Calculated properties

C10H6N4O4 (space group Fmmm), 1 GPa by DFT (LDA) => volume 8.5 Å³/atom; vs observed: C10H6N4O4 (Fmmm) at ambient pressure: volume = 9.86 Å³/atom (293 K, diffraction)
Cu2Pd8Fe (space group C2/m), biaxially strained by -2% in the (001) plane by EAM (force field) => volume 13.8 Å³/atom